{"formula": "PrRuSi", "sg": "P4/nmm", "xc": "PBEsol", "volume [Å³/atom]": 19.4, "experiment": "volume 20.15 Å³/atom (diffraction)"}
{"formula": "NbSnS4", "sg": "C2/m", "xc": "r2SCAN+rVV10", "remark": "doubtful: it includes the strain energy of another functional's geometry", "formation energy [eV/atom]": -0.85}
{"formula": "Mg8SSe7", "sg": "P3m1", "case": "-1.5% biaxial strain in the (0001) plane", "xc": "HSE06", "calculated band gap [eV]": 3.71}
{"formula": "CoTiO3 (cobalt titanate)", "sg": "Pnma", "xc": "PET-OMat-S (machine-learned potential)", "remark": "without LO-TO splitting", "highest zone-center phonon frequency [cm-1]": 731, "experiment": "CoTiO3 (ilmenite, R-3): highest zone-centre phonon 693 cm⁻¹ (single crystal, 300 K, polarized Raman scattering)"}
{"formula": "Zr3Nb2Se10", "sg": "C2/m", "xc": "HSE06+D3(BJ)", "calculated band gap [eV]": 0.00}
{"formula": "Ti4AlSiC2", "sg": "P-6m2", "xc": "PET-OMat-S (machine-learned potential)", "remark": "without LO-TO splitting", "highest zone-center phonon frequency [cm-1]": 636}
{"formula": "TiWAl10", "sg": "P312", "xc": "r2SCAN", "density of states within about 0.4 eV of the Fermi level [states/eV per atom]": 0.372, "spin polarisation near the Fermi level [%]": -22.21, "shear modulus (Hill average) [GPa]": 77.57, "Young's modulus (Hill average) [GPa]": 191.5, "elastic constant C11 [GPa]": 209.2, "elastic constant C12 [GPa]": 83.90}
{"formula": "TiSeS4", "sg": "P2/m", "case": "-3.6% biaxial strain in the (100) plane", "xc": "HSE06+D3", "longest distance from Se to its first shell of neighbours [Å]": 2.426, "strain normal to the (100) plane [%]": 1.778}